| formula | space group | system | theory | remark | result | experimental value |
|---|---|---|---|---|---|---|
| orthorhombic CuGeO3 | Pmma | +0.5% biaxial strain in the (001) plane | HSE03 | not the ground state | magnetization M 0.20 μB per atom | - |
| monoclinic Na2LaBiS4 | No. 10 | - | GGA-PBEsol | - | formation energy from the elements -1.33 eV per atom | - |
| wolframite-type magnesium molybdate | - | - | DFT-LDA | - | volume per atom 10.5 Å^3/atom | MgMoO4 (C2/m): volume 13.23 Å³/atom (293 K, diffraction) |
| InAlPSb | R3m | - | HISS | - | computed band gap 0.71 eV | - |
| Sc2Te | I4/mmm | - | BEEF-vdW | - | volume per atom 22.9 Å^3/atom | - |
| monoclinic Sb4Te4SeS | No. 10 | - | DFT-LDA | - | formation energy from the elements -0.19 eV per atom | - |
| rhombohedral aluminum carbide | No. 166 | -1.5% uniaxial strain along [1-100], other dimensions held | DSH | - | computed minimum direct band gap 3.060 eV | - |
| TiBiSe2 | P-6m2 | - | DFT-LDA | - | volume per atom 22.8 Å^3/atom | - |